First-principles data

HSE06 gives ClGa4P3S (Pnma, orthorhombic) a theoretical minimum direct band gap of 2.56 eV.
r2SCAN+rVV10 predicts that H4MgO4Zn (P2/m, monoclinic) has a me* of 0.41 mₑ.
r2SCAN gives Na2S (P-62m, hexagonal) a formation energy per atom of -1.23 eV/atom. Measurements on Na2S (cubic, Fm-3m) find a formation enthalpy of -372 kJ/mol (298 K).
HSE06 gives B2F8Mg (P1, triclinic) a theoretical minimum direct band gap of 10.84 eV.
the Wannier-Mott model (on r2SCAN's masses and permittivity) predicts that CuAlSn2P4 (I-42m) has a Wannier-Mott exciton radius of 79.4 Å and an exciton binding energy in the hydrogenic Wannier model of 0.008 eV.
r2SCAN+rVV10 predicts that ScSiTe (P-6m2) has a volume of 23.6 A^3/atom.
r2SCAN+rVV10 gives AlNaO4Si (P1, triclinic) a total (electronic + ionic) dielectric constant of 6.4. In the lab, AlNaO4Si (nepheline, P63) shows a static permittivity of 6.2 (at 50 Hz).
r2SCAN+rVV10 gives OsPSb (Pmn2_1, orthorhombic) an energy relative to the most stable decomposition products of 51 meV/atom.
r2SCAN with independent particles and vdW-DF-cx's gap predicts that ordered GaSe0.75S0.25 (P3m1, trigonal) has an ion-clamped dielectric constant within the independent-particle approximation (IPA) of 8.27 and a polarization-dependent absorption edge shift of 1.00 eV.
r2SCAN+rVV10 predicts that F4NbOTl (Pmna, orthorhombic) has a formation energy per atom of -2.97 eV/atom.
HSE06 gives thortveitite (Sc2Si2O7) (C2/m) a theoretical bandgap energy of 6.42 eV.
G0W0 with spin-orbit coupling gives AsNaSn (P6_3mc, hexagonal) a theoretical bandgap energy of 1.19 eV. In the lab, it shows a band gap of 0.65 eV (powder, diffuse reflectance).
r2SCAN+rVV10 predicts that HfZrSiCl2 (P3m1) has a volume of 21.7 A^3/atom.
r2SCAN+rVV10 gives AsHf (P6_3/mmc, hexagonal) a formation energy per atom of -1.13 eV/atom.
r2SCAN predicts that CsLuO2 (P6_3/mmc, hexagonal) has a net magnetic moment μ of 0.00 Bohr magnetons per atom.
r2SCAN gives YbNi2B2C (I4/mmm) an electrical resistivity at 300 K of 16.7 μΩ-cm.
r2SCAN gives Pd2CuAl3 (P-3m1) a formation energy per atom of -0.69 eV/atom.
r2SCAN predicts that NaYP2O7 (P21) has a net magnetic moment μ of 0.00 Bohr magnetons per atom.
r2SCAN+rVV10 predicts that Nb2C (P-3m1) has a largest principal value of the plasma frequency tensor of 3.29 eV and a plasma frequency spread Δωp (max − min) of 0.27 eV.
r2SCAN predicts that ordered GeI0.5Cl1.5 (Cm, monoclinic) (gap: HSE06, wavelength: 589, thickness: 500) has a theoretical Kane energy parameter of the lowest vertical band-to-band transition of 2.40 eV.
PBEsol predicts that H2InSc2 (I4/mmm, tetragonal) has an e-ph-limited resistivity at 300 K, minimised over current direction of 15.68 μΩ-cm, a ratio of the largest to the smallest principal resistivity of 3.48, a phonon-limited electrical resistivity at 77 K from the Ziman formula of 3.41 μΩ-cm, a temperature coefficient of the phonon-limited resistivity at 300 K of 0.376 % per K, a Drude relaxation time at 300 K of 18.5 fs and a PBEsol plasma energy of 3.59 eV.
r2SCAN predicts that BaCl3Li (Cmcm, orthorhombic) has a formation energy per atom of -2.56 eV/atom.
r2SCAN gives BeO2Ra (Fd-3m, cubic) a formation energy per atom of -2.52 eV/atom.
r2SCAN predicts that HfN4ScTi2 (P3m1, trigonal) has a formation energy per atom of -1.99 eV/atom.